Computed values

formula; symmetry; case; lab value; method; result
CrN; I4/mmm; +2.4% biaxial strain in the (001) plane; unstrained CrN (NaCl type): ordered moment 2.4 μB (for Cr, low temperature, neutron diffraction); DFT (LDA); "largest atomic spin magnetic moment 1.652 μ_B; total energy per atom referenced to zero strain 20.45 meV per atom; mean biaxial stress (tension positive) 15.96 GPa"
Co3NiCu3Zn; P-6m2; -; -; RPBE; "density of states N(E) averaged over approximately E_F ± 0.2 eV 0.800 states/eV per atom; DOS spin polarization near E_F -54.26 %; largest atomic spin magnetic moment 1.536 μ_B"
GeTiO3; P4mm; -; -; DFT-PBE; theoretical minimum direct energy gap 2.726 eV
Mg2AgZn; Fm-3m; -; -; DFT-PBE; "stiffness matrix element C44 47.00 GPa; ν (Hill average) 0.322"
SrZrO3; Pnma; -0.75% uniaxial strain along [010]; unstrained SrZrO3 (Pnma): volume 13.79 Å³/atom (diffraction); rigid-ion Morse (force field); cell volume per atom 14.0 Å^3/atom
willemite-II Si3N4; -; +1% biaxial strain in the (001) plane; unstrained Si3N4 (P63/m): volume 10.42 Å³/atom (diffraction); DFT-PBE; cell volume per atom 9.8 Å^3/atom
low-temperature Na2Ti3Cl8; -; -; -; DFT-r2SCAN; reciprocal of the direction-averaged inverse hole effective mass 7.083 m_e
Pb2SnTiO6; Fm-3m; at 1.5 GPa; -; DFT-r2SCAN; cell volume per atom 12.7 Å^3/atom
Au3Pd3Sn2; Pm; -; -; DFT-PBE; "mass density 13.24 g/cm³; mean nearest-neighbour (NN) spacing 2.763 Å; unit-cell parameter a 5.684 Å; lattice parameter b 4.415 Å; cell parameter along the c axis 5.845 Å; β (conventional cell) 101.1 °"
YLuO3; P3m1; -; -; MACE-MPA-0 (machine-learned potential); "stiffness matrix element C44 83.51 GPa; ν (Hill average) 0.357; aggregate compressional wave velocity V_P 5.316 km s⁻¹; S-wave velocity of the polycrystalline material 2.506 km s⁻¹; Debye temperature Θ_D from the average sound velocity 354.6 K"
HgZnS2; P3m1; +3% uniaxial strain along [11-20]; -; DFT-PBEsol; min. optical phonon freq. at Γ (imag. as negative) 37.14 1/cm
GeBi3SbS7; P3m1; -; -; DFT-PBE; theoretical E_gap 0.54 eV